DFT results

Formula & Symmetry & System & Functional & Remark & Result & experiment \\
\hline
Sc$_{2}$Fe$_{2}$CSn$_{2}$ & C2/m & (0 1 0)-oriented surface, t$_{film}$ = 8.4 Å & r²SCAN & - & work function φ 3.83 eV & - \\
BaZrO$_{3}$ & I4/mcm & Mg$_{\mathrm{Zr}}$ defect, 1 in every 8 substituted & r²SCAN & - & maximum site-projected spin moment 0.169 μ_B & - \\
Sn$_{2}$Si$_{5}$C & I$\bar{4}$ & - & PET-MAD-S 1.6 (machine-learned potential) & - & single-crystal elastic constant C44 68.74 GPa; maximum zone-centre phonon frequency ω$_{max}$ of the modelled cell 675.9 cm⁻¹; Poisson's ratio ν$_{H}$ in the Hill approximation 0.234; longitudinal sound speed in the polycrystalline material 6.297 km/s; transverse wave speed c$_{T}$ in a polycrystalline solid 3.709 km/s; Debye characteristic temperature from elastic data 452.0 K & - \\
Hf$_{2}$MnIr & Fm$\bar{3}$m & Ni$_{\mathrm{Ir}}$ defect, 1 in every 8 substituted & HSE06 & doubtful: it includes the strain energy of another functional's geometry & energy of substitution 1.76 eV & - \\
monoclinic 1T'-WTe$_{2}$ & - & two-dimensional structure, 2 monolayers & optB88-vdW & - & work function φ 4.55 eV & WTe2 (Pmn21): work function 4.9 eV ((001) face, laser ARPES) \\
Mg$_{3}$CdSn$_{2}$O$_{6}$ & Pm & - & HSE06+D3 & - & a 6.526 Å; cell parameter along the b axis 4.134 Å; c-axis lattice parameter 6.767 Å & - \\
CaAlB3O7 & Cmme & Zn substituting for Al, 1 in 4 & r²SCAN & - & energy of substitution 6.11 eV & - \\
HfIrCoAl & I$\bar{4}$m2 & - & BLYP & - & DOS near E$_{F}$ (about ±0.4 eV) 0.432 states/eV per atom; spin polarization near E$_{F}$ 28.37 %; maximum site-projected spin moment 0.932 μ_B & - \\